Calculated properties

Within HSE06 hybrid DFT, CsHg2AlS4 in C2221 is found to have a calculated smallest direct gap of 2.28 eV.
HfZrB4 in Cmmm was studied in r2SCAN meta-GGA, where its enthalpy of formation equals -0.63 eV per atom.
Rb₄CuO₄ in C2/m, #12 was studied in r2SCAN meta-GGA, where its cell volume per atom equals 20.1 Å³ per atom.
CoMnF₄ in Cmmm, #65 (element: Mn) was studied in r2SCAN+U (U by linear response), where its Eg (r2SCAN with its own linear-response U, no V) equals 4.32 eV.
GdCu₂I₅ in I4/m, #87 was studied in r2SCAN+rVV10, where its magnetization M equals 0.00 Bohr magnetons per atom.
Within r2SCAN+U, KPdCrF6 in P4/nmm (remark: the magnetic order is undecided) is found to have a site magnetic moment (max.) of 2.43 μ_B, a μ_0M_s of 0.43 T and an E(lowest non-FM order) − E(FM) of 0.0 meV per magnetic atom.
Within r2SCAN meta-GGA, LaTaO4 in Cmcm is found to have a theoretical density of 7.45 g/cc and an E_coh per atom of 7.36 eV per atom.
BaBe₄O₅ in Fmm2, #42 was studied in r2SCAN meta-GGA, where its theoretical density equals 3.71 g/cc, its formation energy with respect to competing phases equals 66 meV atom⁻¹ and its E_coh per atom equals 6.03 eV per atom.
Measurements on CdSe (P63mc) find a refractive index of 2.45 and a size of the birefringence of 0.019 (wurtzite, single crystal). Within an independent-particle absorption spectrum (r2SCAN+rVV10, shifted to G0W0's gap), cadmoselite (CdSe) (gap: G0W0, wavelength: 589, thickness: 500) is found to have a calculated absorption onset relative to the band gap of 0.03 eV, a real part of the complex refractive index at 589 nm of 2.68 and a birefringence Δn at 589 nm of 0.033.
UAlSi in P6̄m2, #187 was studied in r2SCAN meta-GGA, where its theoretical density equals 7.96 g/cc, its formation energy with respect to competing phases equals 33 meV atom⁻¹, its E_coh per atom equals 4.90 eV per atom and its electronic density of states at the Fermi level N(EF) equals 0.43 per eV per atom.
Within r2SCAN meta-GGA, Li3BaCd in Fmm2 is found to have a magnetization M of 0.04 Bohr magnetons per atom.
Within r2SCAN meta-GGA, NaLiMoO₄ in I4̄, #82 is found to have a magnetization M of 0.00 Bohr magnetons per atom.
Within r2SCAN meta-GGA, LiZr5Ga3 in R-3c is found to have a magnetization M of 0.00 Bohr magnetons per atom.
Experimentally, Bi2CuO4 (P4/ncc) has a volume of 14.96 Å³/atom (2 K, diffraction). Within r2SCAN+rVV10, Bi₂CuO₄ in C2/c, #15 is found to have a cell volume per atom of 15.1 Å³ per atom.
Within r2SCAN meta-GGA, ScRe2 in Fd-3m is found to have a magnetization M of 0.00 Bohr magnetons per atom.
Within r2SCAN+U, monoclinic WO2 in P21/c is found to have a magnetization M of 0.00 Bohr magnetons per atom.
Within r2SCAN meta-GGA, full-Heusler Cu₂MnIn is found to have a calculated Eg of 0.00 eV.
KGdGeTe₄ in P2₁, #4 was studied in r2SCAN+rVV10, where its enthalpy of formation equals -0.92 eV per atom.
V2MoO8 in Cmm2 was studied in r2SCAN+rVV10, where its theoretical density equals 3.82 g/cc, its formation energy with respect to competing phases equals 44 meV atom⁻¹ and its E_coh per atom equals 5.82 eV per atom.
AgInCr4S8 in F-43m was studied in r2SCAN meta-GGA, where its cell volume per atom equals 19.2 Å³ per atom.
Zr₄MoBeSi₂ in I4/mcm, #140 was studied in r2SCAN meta-GGA, where its magnetization M equals 0.10 Bohr magnetons per atom.
Ra2LuBiO6 in Fm-3m was studied in HSE06 hybrid DFT, where its calculated Eg equals 3.18 eV.
K3AsS4 in I-43m was studied in HSEsol, where its magnetization M equals 0.00 Bohr magnetons per atom.
ZrCuZn in Imma, #74 (compare: structure) was studied in RPBE, where its RPBE equilibrium volume equals 16.68 Å³ per atom, its formation energy computed using the RPBE functional equals -0.202 eV per atom and its largest magnetic moment on any atom in GGA-RPBE equals 0.69 μ_B.
AcMoBO₆ in P2₁, #4 (start: r²SCAN) was studied in G0W0 from r2SCAN, where its minimum direct G0W0 band gap (r2SCAN starting point) equals 6.51 eV and its direct QP gap minus fundamental QP gap (G_0W_0 from r2SCAN) equals 0.30 eV.
Within r2SCAN meta-GGA, K₂GaAlTe₄ in I4̄, #82 is found to have a calculated smallest direct gap of 2.25 eV.
Within r2SCAN meta-GGA, Ag3Ga in P63/mmc is found to have a cell volume per atom of 16.9 Å³ per atom.
KFeOF2 in Cm was studied in r2SCAN+U, where its theoretical density equals 3.84 g/cc and its formation energy with respect to competing phases equals 55 meV atom⁻¹.
Within r2SCAN+rVV10, Rb₂MgHgBr₆ in C2/m, #12 is found to have a magnetization M of 0.00 Bohr magnetons per atom.
Co₂SbTe in P6̄m2, #187 was studied in r2SCAN meta-GGA, where its enthalpy of formation equals -0.02 eV per atom.
Within the learned potential PET-MAD (on structures that it relaxed and DFT didn't), NaLaHg₂F₈ in I422, #97 (ion: F, by: vacancy) is found to have a fluorine vacancy migration energy Em (machine-learning interatomic potential) of 0.17 eV and an Em(V_F) for 3D percolation (MLIP) of 0.31 eV.
Li₂CoSiO₄ in I4̄2m, #121 (double counting: following, kelvin: 600) was studied in PBEsol+DMFT at 600 K, paramagnetic, where its calculated energy gap of the paramagnetic state from dynamical mean-field theory equals 4.9 eV, its DMFT long-time local moment along one axis in the paramagnetic state, maximum over sites equals 2.9 μ_B and its largest DMFT instantaneous local moment m_inst along the spin quantisation axis equals 2.89 μ_B.